First-principles data

| compound | symmetry | measured | method | remark | volume [Å³/atom] |
|---|---|---|---|---|---|
| VMoB2 | Pmc21 | - | HSE06 | - | 9.5 |
| Fe2P | Pnma | Fe2P (P-62m): volume = 11.46 Å³/atom (diffraction) | PBEsol | - | 10.4 |
| CuInGa3 | P21/m, #11 | - | r2SCAN | - | 17.8 |
| TaMo2C | P63/mmc, #194 | - | PBEsol | - | 13.8 |
| BaCo2Ga5 | Immm, #71 | - | r2SCAN+rVV10 | - | 18.3 |
| Cs2SeTe2 | Cmc21, #36 | - | r2SCAN | - | 45.7 |
| KOsOCl4 | C2/m, #12 | - | r2SCAN+D3(BJ) | - | 22.1 |
| A15 Ta3Au | - | volume = 17.78 Å³/atom (diffraction) | EAM (force field) | - | 18.9 |
| Co4IrPtPd2Si4 | I-42m, #121 | - | MACE-MPA-0 (machine-learned potential) | - | 13.9 |
| La2CoNiN | P4/mmm, #123 | - | SevenNet-l3i5 (machine-learned potential) | - | 19.1 |
| Hf8Al | I4/mmm, #139 | - | PET-OMat-S (machine-learned potential) | - | 21.6 |
| InGaSe2 | Imm2 | - | SevenNet-l3i5+D3(BJ) (machine-learned potential) | - | 27.1 |
| In2GaBi3 | P2/m, #10 | - | r2SCAN | - | 28.6 |
| ThZrTiO6 | Cm | - | SevenNet-0 (machine-learned potential) | - | 14.2 |
| ULa2O6 | P-3m1, #164 | - | BLYP | - | 15.3 |
| Ta2Co3Au2 | R-3m | - | EAM (force field) | - | 15.4 |
| Ti2MoCu | Fm-3m | - | r2SCAN | - | 14.9 |
| La6NbO12 | R-3 | - | MACE-MPA-0 (machine-learned potential) | - | 16.3 |
| In2AlGaSe3Te | Pm | - | r2SCAN+D3(BJ) | - | 28.6 |
| MgCd3SeSTe2 | Cm, #8 | - | PBEsol | - | 29.6 |
| HfVSi | Fmmm, #69 | - | r2SCAN | - | 15.8 |
| Pb2PdCl6 | P21/c, #14 | - | PBEsol | doubtful: it relaxed to a cell whose proportions differ from the given one's by over 8% | 25.0 |
| AlIn3P4 | Cmce | - | PET-OMat-S (machine-learned potential) | - | 20.5 |
| Mn4CoAl5 | P4/mmm, #123 | - | r2SCAN | - | 13.0 |
| rock salt TiN | - | volume = 9.49 Å³/atom (diffraction) | optPBE-vdW | - | 9.7 |
| KRb2Ag3O6 | P2/m | - | vdW-DF-C09 | - | 16.6 |
| LaAu2ZnAl2 | P-3m1 | - | SevenNet-l3i5 (machine-learned potential) | - | 20.2 |
| Co2PtNi2 | R-3m, #166 | - | PBEsol | - | 11.7 |
| Zr2N2O | I4/mmm | - | r2SCAN+D3(BJ)-ATM | - | 17.7 |
| HgZn3Se4 | P3m1 | - | PBEsol | - | 23.9 |
| Hf2Al | P63/mmc | - | r2SCAN | - | 19.7 |
| In4AlP4Sb | Imm2 | - | PBEsol | - | 25.9 |